Simulation summary

## WMoTe4, Mo_W^{0} center in a sheet, +0.8% in-plane biaxial strain, 36-atom supercell
PBE results
E_vac − E_VBM: 4.82 eV

## Hf2Zr2S4Te3Se, sheet
HSEsol results
remark: doubtful: the k-points may have missed a band edge, or a crossing of bands
E_vac − E_VBM: 5.26 eV

## GeH (P-3m1), sheet, 3 layers
r2SCAN+rVV10 results
E_vac − E_VBM: 5.01 eV

## BiSb3Te6 (No. 8), atomically thin sheet, 1-layer
HSE06 results
E_vac − E_VBM: 5.25 eV

## monoclinic HfO2 (No. 14), (010) surface plane, 10.4 Å thick
RPBE results
E_vac − E_VBM: 3.53 eV

## Ta2O5 (No. 59), (010) surface plane, 13.1 Å thick
PBE results
E_vac − E_VBM: 5.61 eV

## Sn3PbO4, sheet
HSE06 results
remark: doubtful
E_vac − E_VBM: 6.04 eV

## Al4P3As (No. 8), (010) surface plane, 9.8 Å thick
HSE06@PBE results
E_vac − E_VBM: 6.03 eV

## Ga3P2Sb (P3m1), (11-20) surface, 7.9 Å film
PBE results
E_vac − E_VBM: 4.94 eV

## anti-CdCl2-type Cs2O, (11-20) surface plane, 6.2 Å thick
HSE06@PBE results
E_vac − E_VBM: 3.40 eV

## α-GeSe (Pnma), sheet, 2 layers
LDA results
E_vac − E_VBM: 4.78 eV
measured: GeSe (orthorhombic (GeS-type, Pnma)): ionisation energy = 5.47 eV (photoemission)

## BaZnO2 (No. 152), (10-10) surface plane, 11.9 Å thick
PBEsol results
E_vac − E_VBM: 4.23 eV